First-principles data

Calculations on monoclinic AgGaSe3Zn (space group #8) with r2SCAN yield a volume of 24 Å³ per atom.

With r2SCAN, we obtain for monoclinic As3In5S3 (space group #8) a density of 4.81 g/cm³, an energy above competing phases of 29 meV/atom and a cohesive energy of 3.20 eV/atom.

With rev-vdW-DF2, we obtain for orthorhombic AgPd2Pt (space group #65) an energy of formation of -0.1 eV per atom.

Calculations on tetragonal ErNi2Si2 (space group #139) with Meep, on r2SCAN yield a wire-grid extinction ratio at 365 nm of 23.4 dB and a wire-grid transmittance at 365 nm of 66 %.

Calculations on the (20-21) surface of KNi2Ga9 (space group P6/mmm) (no spin) with r2SCAN yield a surface energy of 0.7 J/m².

Calculations on triclinic copper tungstate (space group #2) with r2SCAN yield a density of 7.74 g/cm³, an energy above competing phases of 4 meV/atom and a cohesive energy of 5.67 eV/atom. Experiment gives CuWO4 (P-1) a density of 7.5 g/cm³ (298 K).

Calculations on CuN3 (space group I41/amd) with HSE06 yield a calculated band gap of 2.0 eV. Measurements on CuN3 (I41/a) find a band gap of 4.17 eV.

With r2SCAN, we obtain for orthorhombic Ga4NiTb (space group #63) a volume of 17 Å³ per atom.

With r2SCAN, we obtain for MgSb2O4 (space group P42/mbc) a lattice thermal conductivity in its best direction at 300 K by the Boltzmann equation in r2SCAN of 6.24 W/(m K).

With r2SCAN, we obtain for the (211) surface of ZrIn (space group P4/mmm) a work function of 3.8 eV.

With r2SCAN, we obtain for orthorhombic Al5FeNi(010) (space group #38) (non-spin-polarized) a work function of 4.3 eV.

With r2SCAN, we obtain for ZnCN2 (space group I-42d) a density of 3.34 g/cm³, an energy above competing phases of -132 meV/atom and a cohesive energy of 4.80 eV/atom.

With r2SCAN+DMFT at 600 K with a fixed double counting, we obtain for cubic triiron silicide (Fe3Si) (space group #225) a resistivity's change with a tenth of the assumed scattering rate of 5 %, a paramagnet's power factor at 600 K by DMFT of 1.6 μW/(cm K²) and an electrons' thermal conductivity at 600 K by DMFT of 8.5 W/(m K).

With r2SCAN, we obtain for NaCu2NbS4 (space group Ama2) a volume of 24 Å³ per atom. Experimentally, it has a volume of 23.76 Å³/atom (293 K, diffraction).

With HSE06, we obtain for Cd3Te2S (space group Cmc21) (temperature: 300) a lattice thermal conductivity in its best direction at 300 K by the Boltzmann equation in HSE06 of 4.68 W/(m K), a mean lattice thermal conductivity with one isotope of each element at 300 K by the Boltzmann equation in HSE06 of 4.33 W/(m K), a share of the heat-carrying phonons' scattering that is by four-phonon collisions at 300 K by the Boltzmann equation in HSE06 of 20.3 %, a free path beyond which half of the heat is carried at 300 K by the Boltzmann equation in HSE06 of 197.0 nm, a lattice thermal conductivity along a at 300 K by the Boltzmann equation in HSE06 of 4.12 W/(m K) and a lattice thermal conductivity along b at 300 K by the Boltzmann equation in HSE06 of 4.03 W/(m K).

With r2SCAN, we obtain for tetragonal Cd2Ge7O16 (space group #117) (gap: HSE06, wavelength: 589, thickness: 500) a calculated Kane energy of the transition across the least direct gap of 1.37 eV.

Calculations on tetragonal BaHo2O5Pd (space group #127) with PBEsol, with the gap widened to HSE06's (remark: 4f levels left out) yield an electronic permittivity with the gap widened to HSE06's of 4.7 and a static permittivity with the gap widened to HSE06's of 32.8.

Calculations on SbTeSe4 (space group P-1) with r2SCAN+rVV10 yield a volume of 32 Å³ per atom.

With HSE06, on the structure from r2SCAN, of the electrons alone, at long wavelengths, we obtain for enargite (AsCu3S4) a birefringence in HSE06 of 0.060 and a refractive index in HSE06 of 2.967. In the lab, it shows a refractive index of 3.14 (enargite, greatest principal value).

With strained cells' stresses (r2SCAN+rVV10), we obtain for monoclinic indium(III) selenide (In2Se3) (space group #9) a longitudinal modulus, as AMSET was given it of 48 GPa.

With HSE06, we obtain for BaGa2GeSe6 (space group P1) a volume of 28 Å³ per atom.

Calculations on Cu2TiSe3 (space group C2/m) with HSE06 yield a calculated band gap of 0.8 eV.

With r2SCAN, we obtain for monoclinic C2Hf3O(10-2) (space group #12) a work function of 2.5 eV.

With Boltzmann equation in the hybrid HSE06, we obtain for rhombohedral AlPSZn (space group #160) a share of the lattice thermal conductivity that is tunnelling between modes at 300 K by the Boltzmann equation in HSE06 of 0.41 %, a ratio of the best direction's lattice thermal conductivity to the worst's at 300 K by the Boltzmann equation in HSE06 of 1.18, a lattice thermal conductivity in its worst direction at 300 K by the Boltzmann equation in HSE06 of 19.73 W/(m K), a mean width of the phonons, as a share of their frequency, at 300 K by the Boltzmann equation in HSE06 of 0.83 % and a mean lattice thermal conductivity in HSE06 at 300 K of 22.1 W/(m K).

With r2SCAN+rVV10, we obtain for monoclinic Al8BC5 (space group #8) an energy of formation of -0.1 eV per atom.

Calculations on orthorhombic Na2PdSe2 (space group #36) with r2SCAN yield a net moment of 0.0 μB per atom.

Calculations on monoclinic O8Te3Zn2 (space group #15) with DD-r2SCANH with spin-orbit coupling yield an excess of the least direct gap over the band gap by DD-r2SCANH of 0.00 eV.

Calculations on triclinic Ag5AuCd4 (space group #2) with anisotropic Eliashberg theory in r2SCAN yield a superconducting temperature by anisotropic Eliashberg theory in r2SCAN of 0.0 K.

Calculations on tetragonal Ge2InTb2 (space group #127) with r2SCAN yield an energy of formation of -0.8 eV per atom.

Calculations on hexagonal LuO19Ta7 (space group #188) with r2SCAN+rVV10 yield a shear modulus of 67 GPa and a Young's modulus of 181 GPa.

With r2SCAN, we obtain for monoclinic FeO3Rb3 (space group #12) a shear modulus of 16 GPa and a Young's modulus of 41 GPa.

Calculations on trigonal Cs2F6Nb (space group #164) with HSE06 with independent particles, at long wavelengths yield a long-wave birefringence by independent particles on HSE06's bands of 0.014 and a long-wave refractive index by independent particles on HSE06's bands of 1.53.